{"formula": "LaPd4In2(101) surface", "sg": "#139", "case": "film 4.4 angstroms in thickness", "xc": "HSE06 hybrid DFT", "WF [eV]": 4.27}
{"formula": "γ-FeSi2(110) surface", "case": "film 3.8 angstroms in thickness", "xc": "r2SCAN meta-GGA", "average nearest-neighbor distance [Å]": 2.265, "geometric slab thickness excluding atomic radii [Å]": 2.065, "smallest interatomic separation [Å]": 2.265}
{"formula": "B4AlSbP2As2", "sg": "#44", "xc": "BEEF-vdW", "ΔEf [eV/atom]": 0.01}
{"formula": "Mg6ZnHgSe6Te2", "sg": "#8", "xc": "DFT-LDA", "harmonic mean of the directional hole effective masses [m₀]": 0.292}
{"formula": "HfSSe", "sg": "#12", "case": "freestanding sheet, thickness of 3 layers", "xc": "r²SCAN+D3(BJ)", "effective mass of electrons [m₀]": 0.38}
{"formula": "La8AgSn2(010) surface", "sg": "#12", "case": "film 8.0 angstroms in thickness", "xc": "r2SCAN meta-GGA", "specific surface energy [J/m2]": 0.76}
{"formula": "ZrNbGa(100) surface", "sg": "#129", "case": "film 7.6 angstroms in thickness", "xc": "GAM", "WF [eV]": 3.52}
{"formula": "hexagonal ZnTe", "sg": "#186", "case": "Ta incorporated on the Zn sublattice, substitution level 1/18", "xc": "HSE06 hybrid DFT", "remark": "doubtful", "calculated width of the largest electronic gap close to EF [eV]": 0.898, "observed": "ZnTe (P63mc): band gap = 2.3 eV (nanostructure, micro-photoluminescence of single nanowires at room temperature)"}
{"formula": "ZrTiO4", "sg": "P2/c", "case": "(010) surface, 5.1 Å film", "xc": "LAK", "ionization potential (IP) [eV]": 8.49}
{"formula": "MgCd4Se5", "case": "(010) slab, roughly 9 Å in thickness, corresponding to a {110} face of the cubic parent", "xc": "GAM", "electron affinity χ [eV]": 4.06}
{"formula": "FeCoPt(100) surface", "sg": "#107", "case": "film 5.3 angstroms in thickness", "xc": "HSE06 hybrid DFT", "total magnetic moment per atom [Bohr magnetons per atom]": 1.88}
{"formula": "Ni2In2Bi", "sg": "#156", "xc": "DFT (PBEsol)", "remark": "without LO-TO splitting", "highest Γ-point phonon frequency [cm-1]": 197}
{"formula": "YWN3", "sg": "#11", "case": "Sr incorporated on the Y sublattice, substitution level 1/8", "xc": "HSE06 hybrid DFT", "remark": "doubtful: the k-mesh, or the interpolation on it, may be too coarse", "calculated width of the largest electronic gap close to EF [eV]": 2.655}
{"formula": "Fe2CoNi(11-20) surface", "sg": "#160", "case": "film 7.4 angstroms in thickness", "xc": "HISS", "largest atomic spin magnetic moment [Bohr magnetons]": 3.373}
{"formula": "CaV2O6", "sg": "C2/m", "case": "W substituting for V, 1 in 6", "xc": "r2SCAN meta-GGA", "total magnetic moment per cell [Bohr magnetons]": 1.001, "largest atomic spin magnetic moment [Bohr magnetons]": 0.335}
{"formula": "K2NiPbN6O12", "sg": "#202", "case": "C incorporated on the N sublattice, substitution level 1/12", "xc": "HSE06 hybrid DFT", "calculated width of the largest electronic gap close to EF [eV]": 2.832, "calculated electronic gap between occupied and empty levels [eV]": 2.832, "total magnetic moment per cell [Bohr magnetons]": 3, "largest atomic spin magnetic moment [Bohr magnetons]": 1.645}
{"formula": "Zr4NiAg", "sg": "P4/mcc", "case": "(101) surface, 4.1 Å film", "xc": "BEEF-vdW", "remark": "doubtful: it includes the strain energy of another functional's geometry", "specific surface energy [J/m2]": 1.63}
{"formula": "Ce3In2", "sg": "Immm", "xc": "PET-OMat-S (machine-learned potential)", "remark": "doubtful: it relaxed to a cell whose proportions differ from the given one's by over 8%", "volume [Å³/atom]": 29.5}
{"formula": "Cs2TcBr4I2", "sg": "I4/mmm", "case": "neutral Tc vacancy, 36-atom cell, from the pure elements", "xc": "DFT (PBEsol)", "remark": "doubtful: a missing or small moment may come from starting with too little spin, or none", "defect formation enthalpy ΔHf [eV]": 2.45}
{"formula": "CuInTe2(100) surface", "sg": "#31", "case": "film 11.0 angstroms in thickness", "xc": "HISS+SOC", "electron affinity χ [eV]": 3.87}
{"formula": "CrIrNi", "case": "(010) slab, approximately 8 Å thick, indexed in the ordered unit cell, with V on the outermost Cr sites", "xc": "DFT-LDA", "WF [eV]": 5.16}
{"formula": "Ga4NP2Sb", "sg": "P3m1", "case": "(11-20) surface, 9.5 Å film", "xc": "r2SCAN meta-GGA", "specific surface energy [J/m2]": 0.04}
{"formula": "1T-ZrTe2", "sg": "#164", "case": "Pb incorporated on the Zr sublattice, Pb doping level: 11.1%", "xc": "r²SCAN+rVV10", "density of states within about 0.4 eV of the Fermi energy [states/eV per atom]": 0.331}
{"formula": "In2Ag4BiSb", "sg": "#38", "xc": "optB88-vdW", "calculated bandgap energy [eV]": 0.00}
{"formula": "In4GaP3As2", "sg": "Imm2", "xc": "PET-OMAD-S (machine-learned potential)", "remark": "without LO-TO splitting", "highest Γ-point phonon frequency [cm-1]": 339}
{"formula": "InSnBi", "sg": "#156", "xc": "r2SCAN meta-GGA", "cell length a [Å]": 3.458, "unit-cell parameter c [Å]": 8.309, "crystal density [g/cm³]": 8.537, "average nearest-neighbor distance [Å]": 3.356, "smallest interatomic separation [Å]": 3.311}
{"formula": "Si5C3", "sg": "#156", "case": "neutral C interstitial, 32-atom supercell", "xc": "HSE06 hybrid DFT", "density of states within about 0.4 eV of the Fermi energy [states/eV per atom]": 0.108}
{"formula": "Ti6IrBi", "sg": "#200", "xc": "HSE06 hybrid DFT", "density of states within about 0.4 eV of the Fermi energy [states/eV per atom]": 0.591}
{"formula": "Ca2VO3", "sg": "#12", "case": "Cr incorporated on the vanadium sublattice, substitution level 1/8", "xc": "HSE06 hybrid DFT", "cell length a [Å]": 5.653, "lattice constant b [Å]": 3.310, "unit-cell parameter c [Å]": 7.886, "mean distance between the dopant and its 6 nearest neighbours [Å]": 2.232, "per-atom volume change ΔV/V0 [%]": 0.293}
{"formula": "Zr2PdAl2(100) surface", "sg": "#127", "case": "film 12.9 angstroms in thickness", "xc": "HSE12", "calculated bandgap energy [eV]": 0.00}
{"formula": "La2AgF8", "sg": "#12", "xc": "r2SCAN meta-GGA", "density of states within about 0.4 eV of the Fermi energy [states/eV per atom]": 0.248}
{"formula": "Mg2TaPd9", "sg": "P4/mmm", "case": "neutral Pd vacancy (site 3 of 4), 24-atom cell, from the pure elements", "xc": "DFT (PBEsol)", "defect formation enthalpy ΔHf [eV]": 1.71}